Simulation summary

crystal; symmetry; case; theory; remark; result; experiment
La3LuNi4Sn2; Amm2; -; SOGGA; -; density of electronic states g(E) within roughly 0.2 eV on either side of the Fermi level 0.699 states/eV per atom; -
V2Al; I4/mcm; -; HSEsol; -; calculated Eg 0.00 eV; -
TiPtAg₂; P2₁/m, #11; -; r²SCAN; -; "density 11.60 g/cm^3; mean nearest-neighbour distance 2.648 Å; lattice constant a 4.843 Å; lattice constant b 4.674 Å; c-axis lattice parameter 5.804 Å; lattice angle β of the conventional cell 91.82 degrees"; -
Lu₆Se₅; C2/m, #12; biaxial ε∥ = +0.8%, (001) plane; PBEsol; -; calculated Eg 0.00 eV; -
AuI; Cmcm, #63; -; HSE06+D3(BJ); -; volume per atom 31.3 Å³/atom; AuI (P42/ncm): volume = 32.48 Å³/atom (diffraction)
cubic TiH₂; -; +1% [110] uniaxial strain; r²SCAN; -; volume per atom 7.1 Å³/atom; unstrained TiH2 (Fm-3m): volume = 7.42 Å³/atom (diffraction)
Ge₃Sn₄; P-3m1, #164; -; TM; doubtful: the average over energy may be far from the value at the Fermi level itself, and can even change the other way; density of electronic states g(E) within roughly 0.2 eV on either side of the Fermi level 0.504 states/eV per atom; -
In2TeSe; P3m1; -; PBEsol+D3; -; formation energy -0.37 eV per atom; -
CsBi₄Te₆; C2/m, #12; biaxial ε∥ = -1%, (100) plane; HSEsol; -; electron effective mass m* 0.21 m_0; -
Zr₆PdSe₂; P-62m, #189; external pressure of 10 GPa; HSE06; -; calculated Eg 0.00 eV; -
MgSc₂O; R-3m, #166; -; LDA; -; "density of electronic states g(E) within roughly 0.2 eV on either side of the Fermi level 0.571 states/eV per atom; mean magnitude of the group velocity on the Fermi surface 2.551 10⁵ m/s"; -
rock-salt ZnO; Fm-3m; +1.5% uniaxial strain along [001]; PBEsol+D3; -; calculated Eg (direct) 2.111 eV; unstrained ZnO (wurtzite, P63mc): band gap = 3.37 eV
Ge₂ZrSnO₆; P4/mmm, #123; -; GW (G0W0 from HSE06); -; "absorption edge at α = 10 μm⁻¹ 3.448 eV; power reflection coefficient at 589 nm 21.81 %; refractive index at a wavelength of 589 nm 2.753; extinction coefficient k at 589 nm 0.000; refractive index at a wavelength of 193 nm 1.226; extinction coefficient k at 193 nm 1.803"; -
ScNbO₄; Cmmm, #65; -; r²SCAN; -; "reciprocal of the direction-averaged inverse hole effective mass 2.070 m_0; Hill-averaged shear modulus GH 95.07 GPa; VRH Young's modulus 246.5 GPa; ν_VRH 0.297; aggregate compressional wave velocity VP 8.437 km/s"; -
ordered Ta₁.₅Nb₀.₅WCo; Pmm2, #25; -; LDA; -; density of electronic states g(E) within roughly 0.2 eV on either side of the Fermi level 0.931 states/eV per atom; -
CaInPb; P6₃/mmc, #194; external pressure of 2 GPa; r2SCAN+SOC; -; volume per atom 27.2 Å³/atom; -
C₄H₅BrN₂O; P-1, #2; biaxial ε∥ = -3%, (001) plane; TASK; doubtful; electron effective mass m* 3.32 m_0; -
ordered ScSbS₁.₅Te₁.₅; P2/m, #10; -; r2SCAN+D3(BJ); -; "density 4.980 g/cm^3; mean nearest-neighbour distance 2.679 Å; lattice constant a 6.849 Å; lattice constant b 3.937 Å; c-axis lattice parameter 10.14 Å; lattice angle β of the conventional cell 98.04 degrees"; -
Li2SrCrO4; I-42m; -; OFR2; -; maximum site-projected spin moment 1.752 Bohr magnetons; -
LuFeSi; Pnma; -; PET-OMat-S (machine-learned potential); -; "Hill-averaged shear modulus GH 65.05 GPa; VRH Young's modulus 165.8 GPa; ν_VRH 0.274; aggregate compressional wave velocity VP 4.807 km/s; aggregate shear-wave velocity VS 2.682 km/s; Debye temperature from elastic wave velocities 353.9 K"; -
C₄H₄N₆S₂; C2/c, #15; -; r2SCAN+D3(BJ); -; "smallest first-neighbour distance of nitrogen 1.045 Å; longest N–neighbour distance in the first coordination sphere 1.366 Å"; -
ScPd₆Pb₂; P-62m, #189; -; PBEsol; -; "elastic stiffness constant C33 149.9 GPa; elastic stiffness constant C44 32.34 GPa; ν_VRH 0.373; aggregate compressional wave velocity VP 3.909 km/s; aggregate shear-wave velocity VS 1.757 km/s; Debye temperature from elastic wave velocities 228.8 K"; -
MgCu2GeSe4; I-4; -; r²SCAN; -; calculated Eg 0.52 eV; -
C₃₈H₅₂N₂Se₂; P-1, #2; -; r2SCAN+D3(BJ); doubtful: the cell isn't fully relaxed; reciprocal of the direction-averaged inverse hole effective mass 1.616 m_0; -